Simulation summary

According to DFT (PBE), In2MgN2 (R-3m) has a volume of 15.0 Å³ per atom.
According to DFT-LDA, BiSbSeTe2 (R3m) has a volume of 29.7 Å³ per atom.
At the DFT (PBE) level, indium nitride (-3% biaxial strain in the (10-10) plane) shows a volume of 15.5 Å³ per atom. In the lab, unstrained InN (P63mc) shows a volume of 15.39 Å³/atom (diffraction).
According to r2SCAN meta-GGA, V3Ta2Si (P63/mmc) (+3% biaxial strain in the (0001) plane) has a volume of 15.1 Å³ per atom.